Computed values

## α-Ti in P63/mmc, +1.5% biaxial strain in the (0001) plane
GFN1-xTB (tight binding) results
mean atomic volume: 19 A^3/atom
experimental value: unstrained Ti (P63/mmc): volume = 17.66 Å³/atom (diffraction)

## TiNbMo2 in P2/m
MACE-MPA-0 (machine-learned potential) results
wavenumber of the lowest-lying optical phonon at the Brillouin zone centre (negative if imaginary): 163.2 cm⁻¹

## trigonal GaAl₂N₃ in P3m1, No. 156
GW (G0W0@PBE) results
calculated electronic band gap: 4.2 eV
experimental value: GaAl2N3 (alloy, P63mc): band gap = 4.87 eV (film, optical transmittance and reflectance)

## ceria (CeO₂) in Fm-3m, No. 225
DFT-LDA results
remark: doubtful
m_e*: 3.40 m_0

## Cu, at 4 GPa
DFT (PBEsol) results
lattice parameter a: 3.536 Å
density: 9.545 g/cm3
average nearest-neighbor distance ⟨d_NN⟩: 2.500 Å
min. Cu–1NN distance: 2.500 Å
longest Cu–X distance (X = first-shell neighbor): 2.500 Å
volumetric change: -2.220 %
experimental value: Cu (Fm-3m) at ambient pressure: density = 8960 kg/m³ (at STP); Cu (fcc, Fm-3m) at ambient pressure: a = 3.615 Å

## rhombohedral GeC in R-3m, No. 166, uniaxial strain ε = -1.2% along [0001]
GFN1-xTB (tight binding) results
m_e*: 0.16 m_0

## cubic Li₂AuGe in F-43m, No. 216
PET-OMAD-S (machine-learned potential) results
ΔH_f: -0.5 eV atom⁻¹

## D022 TiAl3 in I4/mmm, +1.6% uniaxial strain along [001]
r2SCAN meta-GGA results
wavenumber of the lowest-lying optical phonon at the Brillouin zone centre (negative if imaginary): 199.3 cm⁻¹

## cubic CuRh₃ in Pm-3m, No. 221
DFT (PBEsol) results
remark: doubtful
DOS near E_F (about ±0.4 eV): 1.489 states/eV per atom

## rhombohedral LiAg in R-3m, No. 166
PW91 results
DOS near E_F (about ±0.4 eV): 0.278 states/eV per atom

## MgO in Fm-3m
DFT (PBE) results
bulk modulus B: 150 GPa
experimental value: bulk modulus = 162 GPa (periclase, 298 K)

## cubic K₅Na₃S₄ in P-43m, No. 215
DFT (PBEsol) results
static ε_r: 8

## tetragonal ZrTiO₄ in I-4m2, No. 119
rigid-ion Morse (force field) results
remark: doubtful: the cell and its end members may not have kept one structure
TiO₂–ZrO₂ mixing energy (I41/amd endmembers as reference): 34.66 meV/atom

## δ-Pd₂Al₃
rev-vdW-DF2 results
DOS near E_F (about ±0.2 eV): 0.235 states/eV per atom

## orthorhombic NbC in Cmcm, No. 63
DFT (PBE) results
mean atomic volume: 12 A^3/atom
experimental value: NbC (Fm-3m): volume = 11.16 Å³/atom (diffraction)

## cubic Cs₂SeCl₆ in Fm-3m, No. 225
r2SCAN+rVV10 results
calculated electronic band gap: 2.7 eV